Within PBEsol, Heusler VCo₂Al is found to have a density of states within about 0.2 eV of the Fermi level of 0.536 states/eV per atom, a mean Fermi velocity of 2.362 10⁵ m/s, a spin polarisation near the Fermi level of 81.93 % and a largest spin moment on one atom of 0.891 μB. When it is measured, the ordered moment is 0.92 μB (for Co).

tetragonal ZnCdO₂ in P4/mmm was studied in r2SCAN, where its density of states within about 0.2 eV of the Fermi level equals 0.050 states/eV per atom.